Simulation summary

As measured, Bi2Te3 (R-3m) at ambient pressure has a bulk modulus of 37.4 GPa (at room temperature).
Task: estimate the PBE+D3(BJ) result for rhombohedral bismuth telluride (R-3m, no. 166) (at 4.5 GPa).
Answer: bulk modulus 64 GPa

Task: estimate the AM05 result for tetragonal Sr$_{2}$MnCoO$_{6}$ (P4/mmm, no. 123) (-2.4% biaxial strain in the (100) plane).
Answer: density of states N(E) averaged over approximately E$_{F}$ ± 0.2 eV 0.609 states/eV per atom, near-E$_{F}$ spin polarization 9.36 % and largest local spin magnetic moment μ$_{spin}$ 2.207 Bohr magnetons

Q: What does PBE+D3(BJ) give for Sn3S4Se2 (P3m1)?
A: The E$_{f}$ is -0.48 eV atom⁻¹.

Task: estimate the TPSS result for cubic Cs$_{2}$AgCoF$_{6}$ (Fm-3m, no. 225).
Answer: density of states N(E) averaged over approximately E$_{F}$ ± 0.2 eV 0.978 states/eV per atom, near-E$_{F}$ spin polarization -69.95 % and largest local spin magnetic moment μ$_{spin}$ 2.826 Bohr magnetons

Experimentally, GaN (P63mc) at ambient pressure has a volume of 11.52 Å³/atom (diffraction).
Q: What does PET-OMat-S (machine-learned potential) give for rock-salt gallium nitride (at 10 GPa)?
A: The mean atomic volume is 9.4 Å³ per atom.

Q: What does hybrid DFT (HSE06) give for monoclinic HfPt$_{3}$Te$_{8}$ (C2/m, no. 12)?
A: The calculated band-gap energy is 0.00 eV.

Q: What does rev-vdW-DF2 give for monoclinic Ti$_{2}$Sn$_{3}$S$_{10}$ (C2/m, no. 12) (+0.75% uniaxial strain along [010])?
A: The strain energy is 0.456 meV atom⁻¹ and the uniaxial stress (+ tensile, − compressive) is 0.883 GPa.

Task: estimate the DFT-PBEsol result for a sheet of In2GaAl3S9 (on the lattice of In2GaSb3S9).
Answer: average nearest-neighbour interatomic distance 2.368 angstrom, vertical height h between the lowest and highest atoms 5.827 angstrom and mean Al-site bond distance (CN = 6) 2.571 angstrom

Q: What does WC give for monoclinic Ni$_{2}$PtPd (C2/m, no. 12) (-1% biaxial strain in the (001) plane)?
A: The density of states N(E) averaged over approximately E$_{F}$ ± 0.2 eV is 1.464 states/eV per atom, the mean Fermi speed is 2.605 10⁵ m/s, the near-E$_{F}$ spin polarization is -69.55 % and the largest local spin magnetic moment μ$_{spin}$ is 0.780 Bohr magnetons.

Q: What does MACE-MPA-0 (machine-learned potential) give for CdZn2Te3 (Imm2)?
A: The E$_{f}$ is -0.49 eV atom⁻¹.

Q: What does HSE06@PBE give for a sheet of BiSbTe3?
A: The calculated band-gap energy is 1.14 eV.

Task: estimate the TPSS result for trigonal Al$_{2}$B$_{2}$N$_{3}$Sb (P3m1, no. 156).
Answer: density of states N(E) averaged over approximately E$_{F}$ ± 0.4 eV 0.104 states/eV per atom